Simulation summary

Formula	Space group	Theory	Remark	Highest-frequency Γ mode without LO–TO splitting [1/cm]	measured
WZrCu₆S₈	F4̄3m	DFT (r2SCAN)	without LO-TO splitting	439	-
KFeCl3	Pnma	r2SCAN+U	without LO-TO splitting	304	-
Mo₅KO₁₃	P2₁	r2SCAN+U	without LO-TO splitting	860	-
AuLa₂As₂O	C2/m	DFT (r2SCAN)	has imaginary modes; without LO-TO splitting	343	-
CsPdCl3	Ibam	r2SCAN+rVV10	without LO-TO splitting	353	-
BaHoCo4O7	Cmc21	r2SCAN+U	has imaginary modes; without LO-TO splitting	654	-
AgP₃O₈	C2/m	DFT (r2SCAN)	has imaginary modes; without LO-TO splitting	1296	-
NiCuAgF₆	P3̄1c	r2SCAN+U	without LO-TO splitting	461	-
Ni₂La₃B₂N₃	I4/mmm	DFT (r2SCAN)	without LO-TO splitting	1004	-
MoTaFeO₆	P4₂nm	r2SCAN+U	without LO-TO splitting	862	-
WSc₂O₆	P321	DFT (r2SCAN)	without LO-TO splitting	850	-
CsCl-type CdO	-	DFT (r2SCAN)	has imaginary modes; without LO-TO splitting	126	CdO (rocksalt, Fm-3m): highest zone-centre phonon = 262 cm⁻¹ (infrared measurements)
α-Li₃BO₃	-	DFT (r2SCAN)	without LO-TO splitting	1387	-
CuAu-ordered GaInP₂	-	DFT (r2SCAN)	without LO-TO splitting	345	GaInP2 (alloy, F-43m): highest zone-centre phonon = 372 cm⁻¹ (infrared transmission)
PKU-5 (Al4B6O15)	-	DFT (r2SCAN)	without LO-TO splitting	1421	-
MoVCr₂O₆	R3	r2SCAN+U	without LO-TO splitting	665	-